Measurements on LaOs2 (Fd-3m) find a volume of 19.29 Å³/atom (diffraction). Within rVV10, hexagonal Laves phase LaOs2 is found to have a volume of 20.0 Å^3/atom.